Compound; Symmetry; Case; Functional; Result; observed
Co₄PdCu; No. 174; -; EAM (force field); bulk elastic modulus 165 GPa; -
Hf2ZrGeO8; Cmmm; -; DFT (r2SCAN); theoretical direct band gap 3.039 eV; -
TiCuAgF₈; No. 156; P = 8 GPa; PBEsol+DMFT; "largest long-lived d-shell local moment in the paramagnetic state 0.979 Bohr magnetons; largest instantaneous d-shell moment m_inst 0.993 Bohr magnetons; mass enhancement factor 1.000"; -
D019 Ni₃In; -; spin-polarized, FM; DFT (r2SCAN); theoretical bandgap 0.00 eV; Ni3In (P63/mmc): band gap = 0 eV (a metal, no gap)
RhAsS; Pmn21; on the lattice of CoAsS; DFT-PBEsol; median optical transition energy E_med 3.642 eV; -
Ca3ZnO4; Amm2; -; DFT (r2SCAN); "E_onset (α = 10 μm⁻¹) 3.918 eV; reflectivity at 589 nm 9.538 %; optical constant n at 589 nm 1.894; optical constant k at λ = 589 nm 0.000; optical constant n at 193 nm 2.177; optical constant k at λ = 193 nm 0.761"; -
CsCrP₂S₇; No. 5; -; HISS; theoretical bandgap 3.45 eV; -
Pt₅InAl₄; No. 123; -; r²SCAN-L; mean atomic volume 15.3 Å3/atom; -